perovskite potassium trifluorozincate, external pressure of 20 GPa by AFQMC -> bulk modulus 167 GPa; vs measured: KZnF3 (Pm-3m) at ambient pressure: bulk modulus = 80 GPa (adiabatic)
2H-tin(IV) sulfide by r2SCAN+rVV10 -> calculated smallest direct gap 2.223 eV; vs measured: smallest direct gap = 2.88 eV (optical measurement)
Sr2Ni2SiGe5 (Amm2) by PBEsol -> bulk modulus 88 GPa
SrPtAuZn (R3m, rhombohedral) by r²SCAN (remark: without LO-TO splitting) -> highest zone-center phonon frequency 192 cm-1
GdCuOSe (P4/nmm, tetragonal) by PBEsol -> net magnetic moment 1.75 μB/atom
TiNiCuAl (P-6m2, hexagonal) by HISS -> volume 13.3 Å³/atom
Ir2Cu (I4/mmm, tetragonal) by PET-OMAD-S (machine-learned potential) -> bulk modulus 244 GPa
LiMgGaO3 (Imm2, orthorhombic) by PET-OMat-S (machine-learned potential) -> volume 9.2 Å³/atom